Computed values

compound; symmetry; system; method; remark; result; experimental value
Hf5SSe9; P3m1; -; rVV10; -; effective mass of electrons 0.48 mₑ; -
CaOF; C2/m; +1.2% biaxial strain in the (001) plane; PBEsol+D3(BJ)-ATM; -; V/N 12.8 Å³/atom; -
α-MoTe2; -; -0.75% biaxial strain in the (11-20) plane; HSE06; -; calculated band-gap energy 1.14 eV; unstrained MoTe2 (2H, P63/mmc): band gap = 1.0 eV
Ca3BiClBr2; P4/mmm; -; SevenNet-0+D3(BJ) (machine-learned potential); -; K0 35 GPa; -
C8H10ClN3O; P-1; -; PET-OMAD-S+D3(BJ) (machine-learned potential); doubtful: it relaxed to a cell whose proportions differ from the given one's by over 8%; V/N 9.6 Å³/atom; volume = 10.06 Å³/atom (150 K, diffraction)
Zn4O3S; I-42m; -; PBEsol; -; calculated band-gap energy 0.77 eV; -
C6H6ClN; P21/m; -; r²SCAN+D3(BJ); -; calculated minimum direct band gap 4.058 eV; -
Co8ZnInAl6; Fmmm; -; MACE-MPA-0 (machine-learned potential); -; heat of formation -0.41 eV atom⁻¹; -
SrMgSSe; R3m; -; PBEsol; -; V/N 23.2 Å³/atom; -
AgCoO2; R-3m; -; PBEsol; without LO-TO splitting; maximum zone-center phonon frequency (no LO-TO splitting) 542 cm^-1; -
Ca3NiN2O; P4/mmm; -; SevenNet-l3i5 (machine-learned potential); not the ground state; "C44 34.62 GPa; Poisson's ratio from the Hill-averaged bulk and shear moduli 0.269; speed of sound (longitudinal, polycrystalline) 6.360 km s⁻¹; transverse sound velocity vt of the polycrystalline aggregate 3.575 km s⁻¹; θD from elastic constants 477.8 K"; -
VWO5; Cm; -; r2SCAN; -; maximum local spin moment 0.931 Bohr magnetons; -
Na2SnH5F; I4mm; -; LDA; -; D(E) averaged from about 0.2 eV below to about 0.2 eV above EF 0.034 states/eV per atom; -
Co3Pd; Imm2; -; LDA; -; net magnetization 1.34 Bohr magnetons per atom; -
Ti5Pb3; P63/mcm; -1.2% uniaxial strain along [0001]; PBEsol; -; "D(E) averaged from about 0.4 eV below to about 0.4 eV above EF 1.028 states/eV per atom; energy difference ΔE with respect to the unstrained lattice 1.790 meV/atom; uniaxial stress (+ tensile, − compressive) -2.263 GPa"; -
WMoIrCu; Pmm2; at 10 GPa; PET-OMat-S (machine-learned potential); -; V/N 14.0 Å³/atom; -